Simulation summary

At the WC level, Cd2MgSe2Te (No. 156) shows a theoretical E_g (direct) of 0.577 eV.
At the hybrid DFT (HSE06) level, HgSiF6 (No. 148) (at the lattice parameters of HgGeF6) shows a theoretical E_g (direct) of 5.482 eV.
According to hybrid DFT (HSE06), zinc-blende AlAs (F-43m) (+4.5% shear strain between [001] and [110]) has a theoretical E_g (direct) of 2.618 eV. In experiments on unstrained AlAs (F-43m), the smallest direct gap is 3.02 eV.
According to DFT-PBEsol, beta-Bi2Ti4O11 (ε = +1% along [010], all other strain components zero) has a theoretical E_g (direct) of 2.461 eV.
According to hybrid DFT (HSE06), Li2BaCaSb2 (P-3m1) has a theoretical E_g (direct) of 1.369 eV.
At the GFN1-xTB (tight binding) level, AlB3N4 (No. 6) (ε = -1.5% along [001], all other strain components zero) shows a theoretical E_g (direct) of 1.136 eV.
According to B3LYP, SiGe (P3m1) (at 1.5 GPa) has a theoretical E_g (direct) of 1.797 eV.
According to DFT (LDA), InBr (Cmcm) has a theoretical E_g (direct) of 0.911 eV. As measured, InBr (Cmcm) has a smallest direct gap of 2.33 eV (2 K, polarised reflection).
At the hybrid DFT (HSE06) level, BiTeF (P63mc) shows a theoretical E_g (direct) of 2.209 eV.
At the HISS+SOC level, ordered Sn0.125Ge0.875 (No. 156) (remark: doubtful: the gap is so narrow that the bands may be crossed or inverted) shows a theoretical E_g (direct) of 0.072 eV. Measurements on Sn0.125Ge0.875 (alloy, Fd-3m) find a band gap of 0.46 eV (film, 295 K, photoluminescence peak).
At the SCAN+rVV10 level, CaCd2ZnSe4 (No. 160) shows a theoretical E_g (direct) of 1.204 eV.
According to TASK, Mg5ZnO6 (P4/mmm) has a theoretical E_g (direct) of 5.729 eV.
At the hybrid DFT (HSE06) level, Pb2SnZnTe4 (No. 6) shows a theoretical E_g (direct) of 1.546 eV.
According to hybrid DFT (HSE06), Hg3Pb2Se5 (No. 160) has a theoretical E_g (direct) of 0.620 eV.
According to DFT-PBEsol, tetragonal ZrOS (P4/nmm) has a theoretical E_g (direct) of 0.612 eV.
At the DFT (LDA) level, CaGeF6 (No. 225) shows a theoretical E_g (direct) of 6.186 eV.
According to GW (G0W0@PBEsol), ordered Mg0.6Zn0.4O (No. 139) (under 3 GPa) has a theoretical E_g (direct) of 5.201 eV.
According to DD-RSH-CAM, MgCd2BeTe4 (No. 6) has a theoretical E_g (direct) of 2.576 eV.
According to DFT (r2SCAN), MgTe (No. 160) (under 2 GPa) has a theoretical E_g (direct) of 3.376 eV. In experiments on MgTe (F-43m) at ambient pressure, the band gap is 3.6 eV.
At the hybrid DFT (HSE06) level, cubic ZnSe (shear strain of +3.6% between the [110] and [001] directions) shows a theoretical E_g (direct) of 2.314 eV. In the lab, unstrained ZnSe (F-43m) shows a band gap of 2.6 eV (300 K).
According to hybrid DFT (HSE06), Ga6PAs5 (No. 21) (at the lattice parameters of Al6PAs5) has a theoretical E_g (direct) of 1.525 eV.
According to DFT-PBEsol, In2S3 (Imm2) (+1% uniaxial strain along [100]) has a theoretical E_g (direct) of 0.767 eV. In the lab, unstrained In2S3 (β, I41/amd) shows a smallest direct gap of 2.03 eV (300 K, optical).
According to HLE16, FrRbAg2Te2 (No. 164) (under 1.5 GPa) has a theoretical E_g (direct) of 1.756 eV.
According to RS-DDH, SrPbF6 (No. 166) (at the lattice parameters of SrGeF6) has a theoretical E_g (direct) of 7.887 eV.
According to DD-RSH-CAM, Sr2SH2 (I4/mmm) (on the lattice of Ba2SH2) has a theoretical E_g (direct) of 3.871 eV.
At the HISS level, Mg3Zn3S2Te4 (P3m1) (on the lattice of Cd3Zn3S2Te4) shows a theoretical E_g (direct) of 1.778 eV.
At the hybrid DFT (HSE06) level, ZnGa2GeN4 (No. 121) shows a theoretical E_g (direct) of 2.991 eV. As measured, ZnGa2GeN4 (alloy, P63mc) has a band gap of 3.02 eV.
At the hybrid DFT (HSE06) level, Lu3ScSe3O4 (No. 38) (at the lattice parameters of Lu3ScS3O4) (remark: doubtful: the k-mesh, or the interpolation on it, may be too coarse) shows a theoretical E_g (direct) of 1.693 eV.
At the GW (G0W0@PBE) level, KNa2As (Fm-3m) shows a theoretical E_g (direct) of 1.172 eV.
At the hybrid DFT (HSE06) level, B5P4Sb (No. 44) shows a theoretical E_g (direct) of 1.247 eV.
According to DD-r2SCANH, Li2InGaSe4 (I-4) (on the lattice of Li2InGaS4) has a theoretical E_g (direct) of 3.815 eV.
At the DFT (LDA) level, zinc-blende ZnS (-3% equibiaxial strain in (111), other strain components zero) shows a theoretical E_g (direct) of 2.084 eV. Measurements on unstrained ZnS (sphalerite, F-43m) find a band gap of 3.6 eV (at Γ).